Simulation summary

Task: estimate the DFT-PBEsol result for fcc iridium.
Answer: C44 283.7 GPa
Measurements on Ir (Fm-3m) find a C44 of 256 GPa (fcc, 298 K).

Q: What does PET-OMAD-S+D3(BJ) (machine-learned potential) give for SnGeS2Se2 (space group Pm) (+1.6% uniaxial strain along [001])?
A: The lowest q = 0 optical phonon frequency ν$_{opt}$ (minus sign if imaginary) is 79.18 1/cm.

Task: estimate the DFT-PBE result for Mn$_6$IrPd (space group P$\bar{6}$m2) (remark: doubtful).
Answer: mean atomic volume 11.8 Å3/atom

Q: What does DFT (r2SCAN) give for MgZnW$_2$O$_8$ (space group P2)?
A: The m$_e$* is 1.77 mₑ.

Q: What does MACE-MPA-0 (machine-learned potential) give for RhCo (space group R-3m) (+3.6% biaxial strain in the (11-20) plane)?
A: The mean atomic volume is 13.6 Å3/atom.

Task: estimate the r2SCAN0 result for FeAsCl (space group Pmn21).
Answer: theoretical VBM–CBM gap 2.31 eV

Q: What does DFT-PBE give for OII-hafnia (-2% (010) biaxial strain)?
A: The mean atomic volume is 9.8 Å3/atom.
In the lab, unstrained HfO2 (P21/c) shows a volume of 11.53 Å³/atom (diffraction).

Q: What does rev-vdW-DF2 give for PtTe2 (space group P-3m1) (-1% biaxial strain in the (10-10) plane) (remark: doubtful)?
A: The average v$_F$ is 5.138 10⁵ m/s.